r²SCAN run on ordered KTa0.5Nb0.5O3 (No. 99), +2% isotropic strain within the (001) plane finished: strain energy = 12.25 meV per atom, avg. in-plane stress (+ = tension) = 7.923 GPa
PBE run on RuVO4 (No. 65), 5 GPa finished: D(E) averaged from about 0.2 eV below to about 0.2 eV above EF = 0.619 states/eV per atom
PBEsol run on C3Si5 (No. 38) (remark: without LO-TO splitting) finished: highest optical phonon frequency at Γ = 846 cm-1
GFN1-xTB (tight binding) run on wurtzite InAs, [1-100] axis strained uniaxially by +2% finished: mean atomic volume = 28.3 Å³ per atom [experimental value: unstrained InAs (F-43m): volume = 27.79 Å³/atom (diffraction)]